Calculated properties

crystal & symmetry & system & experiment & functional & remark & result \\
\hline
CdAl2Se4 & No. 227 & As_Se, 12.5% As doping & undoped CdAl2Se4 (I-4): band gap 3.08 eV (13 K, optical energy gap) & r2SCAN & - & calculated widest gap near the Fermi level 1.223 eV; calculated gap between filled and empty levels 0.000 eV \\
MgZnAl4O8 & No. 216 & - & - & PBE0@PBE & - & calculated widest gap near the Fermi level 7.136 eV; calculated gap between filled and empty levels 7.136 eV \\
GeSi2N4 & No. 11 & - & - & GLLB-SC & - & calculated smallest direct gap 5.412 eV \\
CuGaI4 & I-4 & Cd substituting for Cu, 1 in 5 & - & PET-OMat-S (machine-learned potential) & doubtful: it relaxed to a cell whose proportions differ from the given one's by over 8% & substitution energy -0.22 eV \\
LiHg & No. 166 & - & - & PBE+D3 & - & density of states within about 0.4 eV of the Fermi level 0.329 states/eV per atom \\
AlBP2 & No. 8 & (010) face, film thickness 6.6 Å & - & PBE & - & ionization energy 5.10 eV \\
Fe2O3 & No. 167 & (0001) face, film thickness 8.8 Å & Fe2O3 (haematite, R-3c): mean surface energy 1.357 J/m² (surface free energy in vacuo) & PBEsol & doubtful & surface energy 1.35 J/m² \\
Ru2Al3 & - & (001) film, about 7 Å thick & - & LDA & doubtful & density of states within about 0.2 eV of the Fermi level 0.217 states/eV per atom \\
TlInS2-III & P63/mmc & (11-20) surface, 9.6 Å film & bulk TlInS2 (C2/c): band gap 2.2 eV (indirect) & PBEsol & - & calculated band gap 0.66 eV \\
rosiaite-type PbSb2O6 & - & (11-20) face, film thickness 8.1 Å & - & HSE06 & - & ionization energy 8.12 eV \\
Al2NAs & No. 115 & - & - & PBEsol & - & volume 15.6 Å³ per atom \\
Nb2CSb MAX phase & P63/mmc & (11-20) surface, 8.3 Å film & - & r2SCAN+SOC & - & density of states within about 0.2 eV of the Fermi level 0.577 states/eV per atom \\
tetragonal SrZrO3 & No. 140 & - & SrZrO3 (Pnma): volume 13.79 Å³/atom (diffraction) & PBE & - & volume 14.2 Å³ per atom \\
TaV3P4 & No. 8 & - & - & LDA & doubtful: it includes the strain energy of another functional's geometry & formation energy -0.95 eV per atom \\
AlIn2N3 & No. 36 & - & - & LAK & doubtful: it includes the strain energy of another functional's geometry & energy of mixing from InN and AlN in the P63mc structure 23.18 meV/atom \\
InTe & No. 140 & - & a = 8.44, c = 7.13 Å (TlSe type) & PBEsol & - & lattice constant a 8.305 Å; lattice constant c 7.084 Å \\
WMoN2 & Imm2 & (100) surface, 7.1 Å film & - & PBEsol & - & work function 4.49 eV \\
ZrMo2S6 & No. 8 & atomically thin sheet, layer number N = 1 & - & PBE+D3(BJ) & - & density of states within about 0.2 eV of the Fermi level 0.572 states/eV per atom \\
ZrMoN2 & P-6m2 & - & - & r2SCAN & - & lattice constant a 2.983 Å; lattice constant c 5.699 Å \\
corundum-type In2O3 & No. 167 & (0001) face, film thickness 9.7 Å & - & PBEsol & - & mean distance to the nearest neighbour 2.080 Å; distance between the film's outermost nuclei 7.353 Å; shortest distance between two atoms 1.991 Å \\
Al2GeSiO7 & Cm & (010) surface, 3.9 Å film & - & SevenNet-l3i5+D3(BJ) (machine-learned potential) & - & surface energy 2.33 J/m² \\
RbF & - & (001) film, about 11 Å thick, with K for the outermost Rb & - & HSE06 & - & calculated band gap 6.79 eV \\
Ni2TlS2 & I4/mmm & - & volume 18.36 Å³/atom (diffraction) & LDA & - & volume 16.7 Å³ per atom \\
MoWP2O10 & No. 99 & - & - & PBEsol & - & magnetic moment 0.09 μB per atom \\